Computed values

SCAN run on LiNa₄I₅ (Immm) finished: calculated band gap = 4.41 eV
HISS run on InLaTe (P4/nmm) finished: calculated band gap = 0.00 eV
DFT-r2SCAN run on SnIn₂Au₃ (R32) finished: calculated band gap = 0.00 eV
LDA (VWN) run on NiTaP (P6₃/mmc), using the HfNiP cell parameters finished: calculated band gap = 0.00 eV
DFT-HSE06 run on GeSe (P3m1) finished: calculated band gap = 0.46 eV [experiment: GeSe (orthorhombic): band gap 1.2 eV (approximate value)]
DFT-HSE06 run on Ge₃TeSe₈ (R-3m), using the Sn₃TeSe₈ cell parameters finished: calculated band gap = 0.00 eV
SCAN run on Al₂In₃P₃As₂ (Imm2), +1% (001) biaxial strain finished: calculated band gap = 1.14 eV
DFT-r2SCAN run on ZnMgS₂ (I-42d), at 1 gigapascals finished: calculated band gap = 3.46 eV
DFT-HSE06 run on MoV₂TiO₆ (R3) (remark: doubtful) finished: calculated band gap = 1.29 eV
DFT-HSE06 run on Co₃Ni₂Cu (P4/mmm) finished: calculated band gap = 0.00 eV
DFT-HSE06 run on Zn₅S₄Te (P3m1) finished: calculated band gap = 1.13 eV
DFT-HSE06 run on α-lead(II) oxide (P4/nmm), uniaxially strained by +1.6% along [100], zero transverse strain finished: calculated band gap = 2.03 eV [experiment: unstrained PbO (tetragonal alpha-PbO (litharge), P4/nmm): band gap 1.8 eV (single crystal, reflectivity)]
HISS run on MgHg₃SSe₃ (Pm) finished: calculated band gap = 1.03 eV
DFT-HSE06 run on ZnIn4As4S (R3m) finished: calculated band gap = 0.54 eV
WC run on CdSiPSb (I212121), on the lattice of CdSiPAs finished: calculated band gap = 0.41 eV
r2SCAN+rVV10 run on AlInSc₂N₄ (R-3m), -0.75% (0001) biaxial strain finished: calculated band gap = 1.76 eV
DFT-HSE06 run on Zn₅LiNi (P4/mmm) finished: calculated band gap = 0.00 eV
DFT-HSE06 run on Mg4Bi6O13 (Amm2) finished: calculated band gap = 3.20 eV
r2SCAN+rVV10 run on Al₂TaTi (Cmmm) finished: calculated band gap = 0.00 eV
HSEsol run on HfZrInAl (P4mm) finished: calculated band gap = 0.00 eV
rSCAN run on Tl₂H₂I₃Br (Fmm2) finished: calculated band gap = 2.27 eV
DFT (LDA) run on potassium fluoroselenite (P2₁/m) finished: calculated band gap = 3.25 eV
DFT-HSE06 run on ZnAgAsO₄ (I-4), -0.75% (001) biaxial strain finished: calculated band gap = 2.77 eV
DFT-HSE06 run on PNO (I2₁2₁2₁) finished: calculated band gap = 6.75 eV